{"formula": "In2SeS", "sg": "R3m", "case": "-1.5% uniaxial strain along [0001]", "xc": "DFT (LDA)", "volume per atom [Å³/atom]": 25.9}
{"formula": "TaHf2C3", "sg": "Immm, no. 71", "xc": "DFT (LDA)", "density of states N(E) averaged over approximately EF ± 0.2 eV [states/eV per atom]": 0.237}
{"formula": "SnSi3Ge4", "sg": "Cm", "xc": "PET-MAD-S 1.6 (machine-learned potential)", "volume per atom [Å³/atom]": 23.1}
{"formula": "CdSnO3", "sg": "C2/m, no. 12", "xc": "DFT-PBEsol", "remark": "doubtful", "orientationally averaged effective hole mass (harmonic average) [mₑ]": 1.317}
{"formula": "Ge3Sn2C3", "sg": "P3m1, no. 156", "case": "uniaxial strain ε = +1.2% along [0001]", "xc": "rev-vdW-DF2", "average Poisson strain [%]": -0.041}
{"formula": "PtPd2NiSi4", "sg": "Pm, no. 6", "case": "uniaxial strain ε = +3% along [010]", "xc": "AM05", "density of states N(E) averaged over approximately EF ± 0.2 eV [states/eV per atom]": 0.250}
{"formula": "ordered Ga0.75Al0.25Sb", "sg": "Amm2, no. 38", "case": "uniaxial strain ε = +1% along [010]", "xc": "PET-MAD-S 1.6 (machine-learned potential)", "volume per atom [Å³/atom]": 29.2}
{"formula": "zinc-blende NiO", "sg": "F-43m", "xc": "DFT-PBE", "total magnetic moment per atom [μB/atom]": 0.91}
{"formula": "cubic double perovskite Ba2YNbO6", "case": "under biaxial strain of +1% in the (111) plane, other dimensions fixed", "xc": "DFT-PBE", "remark": "without LO-TO splitting", "maximum zone-center phonon frequency (no LO-TO splitting) [1/cm]": 754, "lab value": "unstrained Ba2YNbO6 (Fm-3m): highest zone-centre phonon = 806 cm⁻¹ (powder, Raman)"}
{"formula": "Ruddlesden–Popper Li2SrTa2O7", "sg": "I4/mmm, no. 139", "case": "uniaxial strain ε = +1.5% along [001]", "xc": "DFT-PBE", "electron effective mass [mₑ]": 0.43}
{"formula": "LaNi3Pb2", "sg": "P6/mmm, no. 191", "xc": "DFT-r2SCAN", "density of states N(E) averaged over approximately EF ± 0.2 eV [states/eV per atom]": 1.038}
{"formula": "Zn2SnGeN4", "sg": "Pc, no. 7", "xc": "DFT-PBEsol", "orientationally averaged effective hole mass (harmonic average) [mₑ]": 0.303, "modulus of rigidity (Hill average) [GPa]": 79.37, "polycrystalline Young's modulus (Hill) [GPa]": 204.5, "polycrystalline Poisson's ratio ν (Hill average)": 0.288, "longitudinal sound velocity vl (polycrystalline) [km/s]": 6.477}